Computed values

* CdO₄Sn₃ in Pm3̄m: DFT (PBEsol) (remark: doubtful) density of states within about 0.2 eV of the Fermi level 0.130 states/eV per atom
* KLaHfBiO6 in F-43m: DFT (PBEsol) density of states within about 0.2 eV of the Fermi level 0.217 states/eV per atom
* GaIr₂Sb in P6̄m2: SCAN density of states within about 0.2 eV of the Fermi level 0.375 states/eV per atom, mean Fermi velocity 7.774 10⁵ m/s
* shandite-type Ni₃S₂Sn₂ in R3̄m: LAK density of states within about 0.2 eV of the Fermi level 0.386 states/eV per atom
* zinc blende niobium mononitride: revPBE density of states within about 0.2 eV of the Fermi level 0.693 states/eV per atom, mean Fermi velocity 3.738 10⁵ m/s
* fcc cobalt: DFT (r2SCAN) density of states within about 0.2 eV of the Fermi level 0.654 states/eV per atom, mean Fermi velocity 5.444 10⁵ m/s, spin polarisation near the Fermi level -60.42 %, largest spin moment on one atom 1.958 μB [lab value: Co (cubic close-packed (fcc), nanocrystalline, Fm-3m): ordered moment = 1.8 μB (film, 21.6 nm, for Co, 300 K, SQUID magnetometry)]
* O₄TiW in Cmmm, keeping the NbWO₄ lattice: DFT (PBE) (remark: doubtful) density of states within about 0.2 eV of the Fermi level 0.634 states/eV per atom
* NbP (niobium phosphide) in P6̄m2: WC density of states within about 0.2 eV of the Fermi level 0.256 states/eV per atom
* Mo₇Ta in C2/m: DFT (PBE) density of states within about 0.2 eV of the Fermi level 0.546 states/eV per atom
* Se₄SnZr, two-dimensional (2D) nanosheet, keeping the ZrSnS₄ lattice: DFT-LDA density of states within about 0.2 eV of the Fermi level 0.205 states/eV per atom
* hcp technetium, under 10 GPa: SCAN density of states within about 0.2 eV of the Fermi level 0.917 states/eV per atom, mean Fermi velocity 5.670 10⁵ m/s
* TaNiSi4 in F222: LAK density of states within about 0.2 eV of the Fermi level 0.603 states/eV per atom
* BaO₆Ru₂Sr in Fm3̄m, -3% (001) biaxial strain: DFT (PBE) density of states within about 0.2 eV of the Fermi level 0.707 states/eV per atom, spin polarisation near the Fermi level 12.18 %, energy relative to the unstrained cell 25.48 meV/atom, mean in-plane stress, positive in tension -8.825 GPa
* BrFeNiP in P3m1: DFT (PBEsol) density of states within about 0.2 eV of the Fermi level 0.841 states/eV per atom, mean Fermi velocity 1.641 10⁵ m/s, spin polarisation near the Fermi level -42.16 %, largest spin moment on one atom 0.312 μB
* C₂VZr in R3̄m, -2.4% [112̄0] uniaxial strain: DFT-LDA density of states within about 0.2 eV of the Fermi level 0.413 states/eV per atom, mean Fermi velocity 4.220 10⁵ m/s, energy relative to the unstrained cell 8.845 meV/atom, uniaxial stress, positive in tension -11.40 GPa
* Se₄SnV, two-dimensional (2D) nanosheet, uniaxial Δa/a0 = +1%, with a the shortest lattice vector: DFT-LDA density of states within about 0.2 eV of the Fermi level 0.435 states/eV per atom
* TaW₂ in Fmmm: DFT (PBE) density of states within about 0.2 eV of the Fermi level 0.438 states/eV per atom, mean Fermi velocity 7.792 10⁵ m/s
* rock-salt GeC in Fm-3m, +1.5% biaxial strain in the (001) plane: DFT (r2SCAN) density of states within about 0.2 eV of the Fermi level 0.409 states/eV per atom, mean Fermi velocity 7.018 10⁵ m/s, energy relative to the unstrained cell 4.278 meV/atom, mean in-plane stress, positive in tension 4.303 GPa
* Br₂LaZr in R3m, +1% (0001) biaxial strain: LDA (VWN) (remark: doubtful: the average over energy may be far from the value at the Fermi level itself, and can even change the other way) density of states within about 0.2 eV of the Fermi level 1.172 states/eV per atom
* umangite (Cu₃Se₂): DFT (r2SCAN) density of states within about 0.2 eV of the Fermi level 0.842 states/eV per atom
* N₃Nb₂Ta in P6̄m2: DFT (PBE) (remark: doubtful) density of states within about 0.2 eV of the Fermi level 0.086 states/eV per atom
* LaPdGa6 in P4/mmm: PBE+rVV10L density of states within about 0.2 eV of the Fermi level 0.325 states/eV per atom
* Ge7C in Cm: GFN1-xTB (tight binding) density of states within about 0.2 eV of the Fermi level 0.150 states/eV per atom
* Cu₃GaNi₃Ta in Pmmm, under 8 GPa: DFT (PBEsol) density of states within about 0.2 eV of the Fermi level 0.929 states/eV per atom